Q: What does r2SCAN give for MgCdSnGeO6 in R3 (under biaxial strain of +1.5% in the (0001) plane)?
A: The mean atomic volume is 11.2 Å^3/atom.

Q: What does r2SCAN+D3(BJ) give for KLaHf2O6 in Fm-3m?
A: The mean atomic volume is 13.8 Å^3/atom.

Q: What does SevenNet-l3i5 (machine-learned potential) give for Fe2PtNi in P4/mmm?
A: The mean atomic volume is 12.6 Å^3/atom.

Task: estimate the PBEsol result for orthorhombic Li2NiO2.
Answer: mean atomic volume 9.2 Å^3/atom
As measured, it has a volume of 9.39 Å³/atom (diffraction).

Q: What does SevenNet-0 (machine-learned potential) give for ZrTi2SiO8 in P-1?
A: The mean atomic volume is 10.6 Å^3/atom.

Task: estimate the PBE result for Mn2AlB2 MAB phase.
Answer: mean atomic volume 9.1 Å^3/atom
Experimentally, it has a volume of 9.35 Å³/atom (diffraction).

Q: What does PBE give for PtNiGe2 in Pmc21 (-0.8% biaxial strain in the (001) plane)?
A: The mean atomic volume is 15.2 Å^3/atom.

Task: estimate the PET-OMat-S (machine-learned potential) result for MgCd4Se3Te2 in R3m.
Answer: mean atomic volume 31.8 Å^3/atom

Q: What does PBE give for W5MoN6 in P-6m2 (+0.5% biaxial strain in the (0001) plane)?
A: The mean atomic volume is 10.4 Å^3/atom.

Task: estimate the PBEsol result for CoAg in P2/m.
Answer: mean atomic volume 13.7 Å^3/atom

Task: estimate the PET-OMat-S (machine-learned potential) result for ordered Mg0.75Zn0.25S in R-3m (under 6 GPa pressure).
Answer: mean atomic volume 16.4 Å^3/atom

Task: estimate the PET-OMAD-S (machine-learned potential) result for D023 HfAl3 in I4/mmm (under 2.5 GPa pressure).
Answer: mean atomic volume 16.4 Å^3/atom